Computed values

| crystal | space group | system | functional | remark | result | lab value |
|---|---|---|---|---|---|---|
| ordered SnSe0.25S0.75 | Cm | - | DFT (PBEsol) | doubtful | average ε_∞ 10.14; direction-averaged n(0) 3.185 | - |
| FePdPtTa | I-4m2 | - | DFT (PBEsol) | - | formation enthalpy -0.4 eV atom⁻¹ | - |
| AlCdGa2La | I-4m2 | - | PET-OMat-S (machine-learned potential) | - | formation enthalpy -0.5 eV atom⁻¹ | - |
| Mg4HgO5 | I4/m | - | SevenNet-0 (machine-learned potential) | - | polycrystalline shear modulus in the Voigt-Reuss-Hill approximation 65.03 GPa; aggregate Young's modulus Y (VRH) 170.5 GPa; elastic constant C11 208.4 GPa; elastic constant C12 101.6 GPa; elastic constant C13 126.1 GPa; elastic constant C33 240.5 GPa | - |
| Cd2Pb4S3Se3 | C2/m | under uniaxial strain of +0.75% in the [010] direction | DFT (PBEsol) | - | strain energy per atom 0.293 meV/atom; σ_uniaxial (tensile > 0) 0.501 GPa | - |
| NiTa2O6 | C2/m | - | vdW-DF | - | maximum spin magnetic moment on a single atom 1.614 μB | NiTa2O6 (P42/mnm): ordered moment 1.6 μB (for Ni, 1.5 K, neutron powder diffraction) |
| LaAu4 | I4/mmm | - | MS-B86bl | - | average volume per atom 21 Å³ per atom | - |
| BaF6Pb | R-3 | - | TPSS | - | average volume per atom 16 Å³ per atom | BaF6Pb (R-3m): volume 15.08 Å³/atom (diffraction) |
| Li2GeSe3 | Imm2 | - | r2SCAN meta-GGA | - | average volume per atom 24 Å³ per atom | - |
| MgZrPdZn | F-43m | - | r2SCAN meta-GGA | - | lattice constant a 6.517 angstrom; density ρ 6.896 g/cc; mean distance to the closest neighbouring atom 2.822 angstrom | - |
| AlPtTi | P6_3/mmc | under uniaxial strain of -1.2% in the [11-20] direction | DFT (PBEsol) | - | mean density of states in a window of roughly ±0.2 eV centred on E_F 0.675 states/eV per atom; strain energy per atom 1.433 meV/atom; σ_uniaxial (tensile > 0) -2.719 GPa | - |
| Hf2MoN3 | Immm | - | r2SCAN meta-GGA | - | formation enthalpy -1.4 eV atom⁻¹ | - |